Computed values

In6NP4As (space group R3, rhombohedral), +2% (0001) biaxial strain | r2SCAN (remark: without LO-TO splitting) | highest phonon wavenumber at q = 0 (without LO–TO splitting): 436 1/cm
Ca2ZrFeO6 (space group Fm-3m, cubic), at the lattice parameters of Ba2ZrFeO6 | LDA+U | net magnetic moment μ: 0.40 μB/atom
CaMg5P4 (space group P-3m1, trigonal), +0.8% (0001) biaxial strain | PBEsol | calculated band gap: 1.07 eV
Ir2CuGa (space group Fm-3m, cubic) | PBEsol | compression modulus: 259 GPa
Li2AuInCl6 (space group R3) | MACE-MPA-0 (machine-learned potential) | mean atomic volume: 24.4 Å³/atom
GaAl5As6 (space group C222, orthorhombic) | PBEsol (remark: without LO-TO splitting) | highest phonon wavenumber at q = 0 (without LO–TO splitting): 384 1/cm
cubic CaZrF6 | rMS-RPBEl | mean atomic volume: 20.5 Å³/atom
tetragonal rutile SnO2, at 4.5 GPa | r2SCAN (remark: without LO-TO splitting) | highest phonon wavenumber at q = 0 (without LO–TO splitting): 790 1/cm [measured: SnO2 (rutile (cassiterite), P42/mnm) at ambient pressure: highest zone-centre phonon 773 cm⁻¹ (Raman)]
BaSrCaB2O6 (space group Cm, monoclinic) | MACE-MPA-0 (machine-learned potential) | mean atomic volume: 13.8 Å³/atom
Hf4ZrRh (space group P4/mmm, tetragonal) | r2SCAN | lattice parameter a: 3.228 Å | length of lattice vector c: 11.95 Å | crystal density: 12.11 g/cm3 | average nearest-neighbor distance ⟨d_NN⟩: 2.967 Å
MgGa2S4 (space group Cmcm, orthorhombic) | HSE06 | average electron effective mass: 0.27 m_0
YFe2GeSi (space group I4mm), +1.5% biaxial strain in the (001) plane | r2SCAN (remark: doubtful: it relaxed to a cell whose proportions differ from the given one's by over 8%) | calculated band gap: 0.00 eV
Ba3Hf2O7 (space group I4/mmm, tetragonal), +1.5% equibiaxial strain in (100), other strain components zero | evGW0@r²SCAN | calculated lowest direct band-gap energy E_dir: 5.200 eV
Sc3Pd2Zn (space group P4/mmm, tetragonal) | PET-OMat-S (machine-learned potential) | mean atomic volume: 18.4 Å³/atom
half-Heusler MgPtSb (space group F-43m) | r2SCAN | lattice parameter a: 6.293 Å | crystal density: 9.091 g/cm3 | average nearest-neighbor distance ⟨d_NN⟩: 2.725 Å [measured: a = 6.263 Å (filled zincblende type)]
YCu2As2 (space group P-3m1, trigonal) | HSE06 (remark: without LO-TO splitting) | highest phonon wavenumber at q = 0 (without LO–TO splitting): 217 1/cm
Sc2Hf2O5Se2 (space group I4/mmm, tetragonal) | r2SCAN | lowest Γ-point phonon frequency excluding acoustic modes (imaginary reported as negative): 50.19 1/cm | average ε_∞: 6.489 | n_avg (long-wavelength limit, mean over directions): 2.547
L12 VPd3, [111] axis strained uniaxially by +1.5% | WC (remark: not the ground state; doubtful) | net magnetic moment μ: 0.31 μB/atom
Hf4Nb4InGa (space group Cmmm) | r2SCAN | lowest Γ-point phonon frequency excluding acoustic modes (imaginary reported as negative): 70.93 1/cm
ZrIn3 (space group I4/mmm, tetragonal), +1.2% (001) biaxial strain | r²SCAN+D3(BJ)-ATM | mean atomic volume: 22.5 Å³/atom
ordered CrSn1.5Ge0.5 (space group Amm2, orthorhombic) | LDA (remark: doubtful: it includes the strain energy of another functional's geometry) | ΔE_mix vs. I4/mmm CrSn2 and I4/mmm CrGe2: 44.06 meV atom⁻¹
Mo3P (space group Pm-3n, cubic) | r2SCAN | crystal density: 9.279 g/cm3 | average nearest-neighbor distance ⟨d_NN⟩: 2.497 Å | lattice parameter a: 4.850 Å | mean Mo-site bond distance (CN = 14): 2.818 Å [measured: Mo3P (I-42m): density 9.087 g/cm³ (X-ray)]
SnHfSi2O8 (space group Cmm2) | RS-DDH | calculated lowest direct band-gap energy E_dir: 5.399 eV
Ca2AlTaO6 (space group Fm-3m) | GAM | enthalpy of formation: -2.54 eV atom⁻¹